DFT results

| Crystal | Space group | System | experiment | Method | Remark | Result |
|---|---|---|---|---|---|---|
| InPd6Ta | P4/mmm | - | - | DFT (r2SCAN) | - | calculated Eg 0.0 eV |
| BCoMn (131) surface | Fmmm | - | - | DFT (r2SCAN) | - | E_surf 2.4 J m⁻² |
| AlGeLa2 (001) surface | Amm2 | - | - | RPBE | on the first side of (001), C next to Al and La, O to La | dissociation barrier of adsorbed CO2 (RPBE) 0.52 eV; transition-state energy ETS for dissociative adsorption of CO2 with the RPBE functional -1.25 eV |
| CuPt-ordered GaAlAs2 | R3m | - | - | r²SCAN+rVV10 | - | Eb (hydrogenic donor) 9.7 meV; effective Bohr radius of a hydrogenic donor 63.7 Å; static permittivity εs in the screened Coulomb potential of a point charge 11.7 |
| O8SbTlV2 | Pnma | - | - | hybrid DFT (HSE06) | - | magnetic moment 0.0 μ_B/atom |
| ZrMn6GaGe5 | P-6m2 | - | - | DFT (r2SCAN) | - | maximum local magnetic moment 2.46 μ_B; magnetisation μ0M 0.00 T; magnitude of the spin polarisation of the Fermi-level density of states 0.00 %; E(lowest non-FM order) − E(FM) -5 meV per magnetic atom |
| Zn3Ta2O8 | C2/c | - | - | DFT (r2SCAN) | - | formation energy -2.4 eV/atom |
| Ni2Sc3 (12-32) surface | R-3 | no spin | - | DFT (r2SCAN) | - | E_surf 1.4 J m⁻² |
| RuSc2Zn3 (01-12) surface | R-3m | - | - | DFT (r2SCAN) | - | WF 3.7 eV |
| LuYO2(O2) | Cm | - | - | DD-r²SCANH with spin-orbit coupling | - | difference between the lowest direct and fundamental band gaps (E_dir − Eg) in DD-r2SCANH 0.12 eV |
| Tl2ZnSnTe4 | I-42m | (110) surface | - | DFT (r2SCAN) | - | E_surf 0.2 J m⁻² |
| Na | Fm-3m | - | Na (bcc): cohesive energy 25.9 kcal/mol, or 1.12 eV per atom (sublimation enthalpy); Na (β, bcc, Im-3m): density 0.97 g/cm³ (293 K) | DFT (r2SCAN) | - | crystallographic density Dx 1.01 g/cm^3; cohesive energy (E_coh) 1.08 eV/atom; D(EF) 0.449 per eV per atom |
| ordered Mg0.75Cd0.25Te (100) surface | P-4m2 | - | - | r²SCAN+rVV10 | - | E_surf 0.5 J m⁻² |
| Mg2TaN3 | Cmc21 | - | - | DFT (r2SCAN) | - | calculated min. direct gap 3.56 eV |
| Nb7Ti | I4/mmm | - | - | DFT (r2SCAN) | - | crystallographic density Dx 8.09 g/cm^3; energy relative to the most stable decomposition products 21 meV atom⁻¹; cohesive energy (E_coh) 6.19 eV/atom; D(EF) 1.59 per eV per atom |
| Cu9Ge4Sr | I4/mcm | - | volume 14.55 Å³/atom (diffraction) | DFT (r2SCAN) | - | V/N 14 A^3/atom |
| B2W3 (001) surface | Fddd | slab: large | - | RPBE | - | DFT (RPBE) adsorption energy for H* -0.44 eV; RPBE adsorption energy of OH -0.263 eV; ΔE(*H) − ΔE(*OH) (GGA-RPBE) -0.18 eV |
| Cu2Te3Ti (20-1) surface | C2/m | - | - | DFT (r2SCAN) | - | VBM depth below vacuum 4.9 eV |
| AsPb2Pd3 (021) surface | Cmc21 | - | - | DFT (r2SCAN) | - | E_surf 0.8 J m⁻² |
| AgCdCuSiTe4 | I-4 | - | - | DFT (r2SCAN) | - | crystallographic density Dx 5.75 g/cm^3; energy relative to the most stable decomposition products 4 meV atom⁻¹; cohesive energy (E_coh) 2.93 eV/atom |
| Ga3Ru2Sm3 | Cmcm | - | - | DFT (r2SCAN) | - | formation energy -0.6 eV/atom |
| Y6GaSe4S | C2/m | - | - | r²SCAN+rVV10 | - | V/N 24 A^3/atom |
| Ba3Ir2O9 (01-12) surface | R-3c | - | - | DFT (r2SCAN) | - | E_surf 0.5 J m⁻² |
| BiSb15Br48 | Cm | (110) surface | - | r²SCAN+rVV10 | - | E_surf 0.2 J m⁻² |
| Mn8O48SbTe8Y7 | P-1 | - | - | r²SCAN+U | the magnetic order is undecided | maximum local magnetic moment 3.37 μ_B; magnetisation μ0M 0.00 T; E(lowest non-FM order) − E(FM) 0.0 meV per magnetic atom |
| As2Ga4SSn (102) surface | I-42m | - | - | r²SCAN+rVV10 | - | VBM depth below vacuum 5.1 eV |
| F6NiV | R-3 | - | - | hybrid DFT (HSE06) | - | calculated Eg 3.3 eV |
| Rb2Be2Si2O7 | Pnn2 | - | - | hybrid DFT (HSE06) | - | calculated Eg 6.2 eV |
| Bi2Pb2S6Sr3Te2 | P-3m1 | - | - | r²SCAN+rVV10 | - | calculated Eg 1.1 eV |
| B1 calcium polonide | - | - | - | a search for surface states (r²SCAN+rVV10) | - | calculated extent of unoccupied surface states into the band gap 0.00 eV; calculated intrusion of filled surface bands into the bulk gap 0.00 eV; calculated energy range of the band gap covered by surface states 0.00 eV |
| N7Y8 | Fm-3m | neutral N monovacancy (VN), N-rich | - | DFT (r2SCAN) | - | formation energy 4.1 eV |
| AlAs3Ba3 | Cmce | - | - | hybrid DFT (HSE06) | - | calculated min. direct gap 1.31 eV; calculated band-gap energy (incl. SOC) 1.23 eV |